Calculated properties

crystal	space group	case	method	result	measured
Cr2InB2	Cmmm	+4.5% uniaxial strain along [010]	DFT-r2SCAN	lowest zone-centre optic mode frequency (negative when imaginary) 96.88 cm-1	-
ZrSi4C5	I-4	on the lattice of TiSi4C5	GFN1-xTB (tight binding)	lowest zone-centre optic mode frequency (negative when imaginary) 167.1 cm-1	-
AgCd2AlTe4	I-42m	+3% biaxial strain in the (001) plane, other dimensions held	DFT-r2SCAN	lowest zone-centre optic mode frequency (negative when imaginary) 36.52 cm-1	-
MoNb2N3	Cm	-	PET-OMAD-S (machine-learned potential)	lowest zone-centre optic mode frequency (negative when imaginary) 211.6 cm-1	-
AlSBr	Pmn2_1	on the lattice of GaSBr	HSE06+D3	lowest zone-centre optic mode frequency (negative when imaginary) 44.62 cm-1	-
ZrPdAgSn	F-43m	-	DFT-PBEsol	lowest zone-centre optic mode frequency (negative when imaginary) 96.74 cm-1	-
Rb3WO3F3	R3	-	HISS	lowest zone-centre optic mode frequency (negative when imaginary) 57.19 cm-1	-
Ag3AuSn2	P-3m1	-	DFT-PBEsol	lowest zone-centre optic mode frequency (negative when imaginary) 27.86 cm-1	-
CsKRb2Mg4P4	I4mm	-	DFT-r2SCAN	lowest zone-centre optic mode frequency (negative when imaginary) 64.24 cm-1; ε∞ (isotropic average) 5.529; directionally averaged long-wavelength refractive index 2.352; refractive index difference ne − no -0.195	-
FrSr2F5	I4/mmm	-	DFT-HSE06	lowest zone-centre optic mode frequency (negative when imaginary) -26.81 cm-1	-
AlB2-type CrB2	-	+1.5% biaxial strain in the (11-20) plane	DFT-PBEsol	lowest zone-centre optic mode frequency (negative when imaginary) 399.1 cm-1	-
SrCuSn2Si	I4mm	on the lattice of SrPtSn2Si	PET-OMat-S (machine-learned potential)	lowest zone-centre optic mode frequency (negative when imaginary) 77.58 cm-1	-
tetragonal CHN	I4mm	at 4.5 GPa	DFT (LDA)	lowest zone-centre optic mode frequency (negative when imaginary) 337.2 cm-1	-
Ca2SnSe2S	Imm2	+2.25% biaxial strain in the (001) plane, other dimensions held	DFT-r2SCAN	lowest zone-centre optic mode frequency (negative when imaginary) -59.81 cm-1; ε∞ (isotropic average) 8.488; directionally averaged long-wavelength refractive index 2.913	-
BiPS2I2	Pm	-	PET-OMat-S+D3(BJ) (machine-learned potential)	lowest zone-centre optic mode frequency (negative when imaginary) -200.3 cm-1	-
BaBTe3	P1	-	DFT-PBEsol	lowest zone-centre optic mode frequency (negative when imaginary) 31.64 cm-1	-
W5Pt	Cmmm	-	MACE-MPA-0 (machine-learned potential)	lowest zone-centre optic mode frequency (negative when imaginary) 37.81 cm-1	-
ScInN2	Pmmn	-2% uniaxial strain along [001]	DFT-r2SCAN	lowest zone-centre optic mode frequency (negative when imaginary) 124.1 cm-1; lattice thermal conductivity at 300 K, averaged over x, y and z 14.21 W/m·K; mean κ_lat of the monoisotopic crystal at T = 300 K 14.22 W/m·K	-
Cu2O	Pn-3m	-1.5% uniaxial strain along [110]	DFT-PBEsol	lowest zone-centre optic mode frequency (negative when imaginary) 65.83 cm-1	-
NbMo2Si6	C222	-	SevenNet-0 (machine-learned potential)	lowest zone-centre optic mode frequency (negative when imaginary) 93.58 cm-1	-
AlN	R3m	at 2.5 GPa	DFT-PBEsol	lowest zone-centre optic mode frequency (negative when imaginary) 136.3 cm-1; lattice thermal conductivity at 300 K, averaged over x, y and z 221.3 W/m·K; in-plane (⊥ c) lattice thermal conductivity at 300 K 244.3 W/m·K; mean κ_lat of the monoisotopic crystal at T = 300 K 221.6 W/m·K	AlN (P63mc) at ambient pressure: thermal conductivity = 285 W/(m K) (295 K); AlN (phase not stated) at ambient pressure: thermal conductivity = 185 W/(m K) (ceramic, sintered with 5% YF3, yttrium aluminate second phase)
Cd2Al	Cmmm	on the lattice of Zn2Al	PET-OMAD-S (machine-learned potential)	lowest zone-centre optic mode frequency (negative when imaginary) 114.5 cm-1	-
CdNiC2O6	R-3	-2% biaxial strain in the (0001) plane	DFT-r2SCAN	lowest zone-centre optic mode frequency (negative when imaginary) 133.7 cm-1	-
Ti3N4	R-3m	on the lattice of Hf3N4	PET-OMAD-S (machine-learned potential)	lowest zone-centre optic mode frequency (negative when imaginary) -294.2 cm-1	-